First-principles data

With PET-OMAD-S (machine-learned potential), we obtain for PtCd [P-6m2, hexagonal] an incompressibility of 156 GPa.

Calculations on Ti2HfC3 [P-3m1, trigonal] with GGA-PBEsol yield an incompressibility of 257 GPa.

Calculations on PbSb2O6-type strontium metaantimonate [P-31m, trigonal] with GGA-PBEsol yield an incompressibility of 98 GPa.

With GGA-PBEsol, we obtain for Pd5Ca [P6/mmm, hexagonal] an incompressibility of 137 GPa.

With PET-OMAD-S (machine-learned potential), we obtain for Sc2TiB6 [R-3m] an incompressibility of 201 GPa.

Calculations on CuRhTa2 [I4/mmm, tetragonal] with GGA-PBEsol yield an incompressibility of 227 GPa.

With LDA, we obtain for tetragonal magnesium hydride an incompressibility of 55 GPa. Experiment gives MgH2 (P42/mnm) a bulk modulus of 45 GPa (TiO2 type).

With GGA-PBEsol, we obtain for zinc-blende GaSb [F-43m] an incompressibility of 52 GPa. In the lab, it shows a bulk modulus of 57.8 GPa (zincblende).

With GGA-PBEsol, we obtain for magnesium oxide (MgO) (+4.5% shear strain between [001] and [110]) an incompressibility of 158 GPa. Experiment gives unstrained MgO (cubic, Fm-3m) a bulk modulus of 160 GPa.

Calculations on GaSrSiH [P3m1, trigonal] (-1% biaxial strain in the (0001) plane) with GGA-PBEsol yield an incompressibility of 59 GPa.

Calculations on Nb3ZrC4 [Pm-3m, cubic] with GGA-PBEsol yield an incompressibility of 298 GPa.

Calculations on AlB2-type ZrB2 [P6/mmm] with LDA yield an incompressibility of 261 GPa. When ZrB2 (P6/mmm) is measured, the bulk modulus is 218 GPa.

Calculations on La3Li [Pm-3m, cubic] with PET-OMAD-S (machine-learned potential) yield an incompressibility of 23 GPa.

With GGA-PBEsol, we obtain for InBN2 [P-4m2, tetragonal] (-1% biaxial strain in the (110) plane) an incompressibility of 230 GPa.

With GGA-PBE, we obtain for alpha-lithium oxide an incompressibility of 79 GPa. When it is measured, the bulk modulus is 89 GPa (room temperature or extrapolated to static limit).

With GGA-PBEsol, we obtain for nickeline (nickel arsenide) (at 4 GPa) an incompressibility of 173 GPa.

Calculations on epsilon-iron monosilicide [P2_13, cubic] (at 16 GPa) with PET-OMAD-S (machine-learned potential) yield an incompressibility of 297 GPa. Experimentally, FeSi (B20, P213) at ambient pressure has a bulk modulus of 176 GPa (single crystal, single-crystal X-ray diffraction).

Calculations on zinc-blende BeSe [F-43m] (at 20 GPa) with GGA-PBEsol yield an incompressibility of 151 GPa. Measurements on BeSe (zinc blende (B3), F-43m) at ambient pressure find a bulk modulus of 92.2 GPa (powder, 300 K).

Calculations on InLaGe [P6_3/mmc, hexagonal] with PET-OMAD-S (machine-learned potential) yield an incompressibility of 59 GPa.

Calculations on Au2InSb [P-6m2, hexagonal] with PET-MAD-S 1.6 (machine-learned potential) yield an incompressibility of 84 GPa.

Calculations on germanium (Ge) with GGA-PBEsol yield an incompressibility of 67 GPa. Experimentally, it has a bulk modulus of 77 GPa (experimental reference value).

Calculations on AlBNP [P3m1, trigonal] (-0.5% uniaxial strain along [11-20]) with GGA-PBEsol yield an incompressibility of 173 GPa.

With GGA-PBEsol, we obtain for ZrVGe2 [P4/mmm] an incompressibility of 116 GPa.

With GGA-PBEsol, we obtain for YKS2 [R-3m, rhombohedral] an incompressibility of 47 GPa.